DFT results

- Ba3CaO4 in Pm-3m: rigid-ion Morse (force field) volume per atom 19 Å³/atom
- Sc4SbTe3 in Cmmm, orthorhombic, substitutional Bi on the Sb site, 1/4 substitution: r2SCAN+SOC density of states N(E) averaged over approximately EF ± 0.4 eV 0.688 states/eV per atom
- Pt4S3Se3Te2 in P1, V substituting for Pt (next to 5 S and 1 Se), 1 in 8: sX-LDA total magnetization of the cell 2.616 μ_B, maximum spin magnetic moment on a single atom 2.615 μ_B
- Be3ZnO4(100) surface in I-42m, tetragonal, film thickness 10.0 Å: PBEsol electron affinity χ 6.3 eV
- LaY2Pd9 in P4/mmm, tetragonal, substitutional Lu on the Y site, 1/4 substitution: r2SCAN lattice parameter along the a axis 4.127 Å, c-axis length 12.34 Å, average nearest-neighbor distance at the 12-coordinate dopant site 2.883 Å, ΔV/V (per-atom volumes) -0.531 %
- ZrPt2Se5Te in Cm, monoclinic, two-dimensional structure, number of layers: 3: HSE06+D3 theoretical direct band gap 1.095 eV
- SrSiV2O8(10-10) surface in P-3, trigonal, film thickness 9.2 Å: optB86b-vdW electron affinity χ 5.8 eV
- Sr3Au2Ga4(110) surface in C2/m, monoclinic, film thickness 8.3 Å: r2SCAN vacuum work function 2.9 eV
- RhSbO4(010) surface in P21/c, monoclinic, film thickness 6.9 Å: BLYP electron affinity χ 5.7 eV
- Ag2SiS3 in Cmc21, orthorhombic: HLE17 theoretical direct band gap 2.616 eV
- LaTi2Ga4(100) surface in I4/mmm, tetragonal, film thickness 13.7 Å: mBEEF (remark: doubtful: it includes the strain energy of another functional's geometry) specific surface energy 1.4 J m-2
- DyIr2Si2 in I4/mmm, tetragonal: r2SCAN density of states N(E) averaged over approximately EF ± 0.4 eV 0.501 states/eV per atom, near-EF spin polarization -43.98 %, maximum spin magnetic moment on a single atom 4.631 μ_B; vs measured: ordered moment = 10 μB (for Dy, neutron diffraction and Mössbauer study)
- Zr5Sb3Se in P63/mcm, hexagonal: rev-vdW-DF2 density of states N(E) averaged over approximately EF ± 0.4 eV 0.590 states/eV per atom
- Pb3SnS4(010) surface in C2/m, monoclinic, film thickness 4.1 Å: HSE06 theoretical bandgap energy 2.2 eV
- SnSiGe2 in P3m1, trigonal, neutral Ge-on-Si antisite defect (next to 1 Ge and 3 Sn), vs. pure elements, 32 atoms/cell: PBEsol (remark: doubtful) energy of formation -0.1 eV
- MgAg3In3(10-11) surface in R-3, rhombohedral, film thickness 12.7 Å: optPBE-vdW (remark: doubtful: it includes the strain energy of another functional's geometry) specific surface energy 0.7 J m-2
- Na2Li2SrP2(11-20) surface in R-3m, rhombohedral, film thickness 8.8 Å: SevenNet-l3i5 (machine-learned potential) specific surface energy 0.6 J m-2
- hexagonal YH3O3(0001) surface in P63/m, hexagonal, film thickness 8.7 Å: SCAN theoretical bandgap energy 4.5 eV
- Ba4Ta2O9 in P63/m: Hartree-Fock theoretical largest gap near EF 13.22 eV, theoretical energy gap between occupied and unoccupied states 13.22 eV
- Ge4SeTe3 in Cm, monoclinic, neutral Te vacancy (site 1 of 3), 32-atom supercell: PBEsol0 theoretical largest gap near EF 1.145 eV, theoretical energy gap between occupied and unoccupied states 1.145 eV
- Fr4NaAg3S4 in C2/m: HSE06 (remark: doubtful: it includes the strain energy of another functional's geometry) ΔHf -0.8 eV per atom
- Zn2GeTe4(101) surface in I-42m, tetragonal, film thickness 5.3 Å: PBEsol electron affinity χ 4.0 eV
- Zr2Pt3PdSi4 in P-4m2, tetragonal, neutral interstitial Si, 40-atom supercell: r2SCAN density of states N(E) averaged over approximately EF ± 0.4 eV 0.389 states/eV per atom
- anatase TiO2 in I41/amd, (110) surface, 5.3 Å film: r2SCAN specific surface energy 1.2 J m-2; vs measured: TiO2 (anatase, I41/amd): mean surface energy = 0.7 J/m²
- BaPtAs2O8 in C2/m, monoclinic, substitutional Bi on the As site, 1/6 substitution: RS-DDH theoretical largest gap near EF 3.592 eV, theoretical energy gap between occupied and unoccupied states 3.592 eV
- L12 Ni3Ge in Pm-3m, Nb substituting for Ni, 1 in 24: PBEsol density of states N(E) averaged over approximately EF ± 0.4 eV 0.681 states/eV per atom
- LaCoIr in Imma, orthorhombic, substitutional Pt on the Co site, 12.5% Pt-doped: PBEsol density of states N(E) averaged over approximately EF ± 0.4 eV 1.074 states/eV per atom
- BiNbO4 in I41/a, tetragonal: HSE06 ΔHf -2.1 eV per atom
- Ta3W13 in Amm2, orthorhombic, neutral W vacancy (site 1 of 7), 32-atom supercell: r2SCAN density of states N(E) averaged over approximately EF ± 0.4 eV 0.475 states/eV per atom
- LaZnSi(100) surface in I-4m2, tetragonal, film thickness 6.3 Å: r2SCAN specific surface energy 1.3 J m-2
- ScAgZn4 in P63mc, hexagonal: HSE06 volume per atom 16 Å³/atom
- RhCuSe4 in P2/m, monoclinic: r2SCAN volume per atom 21 Å³/atom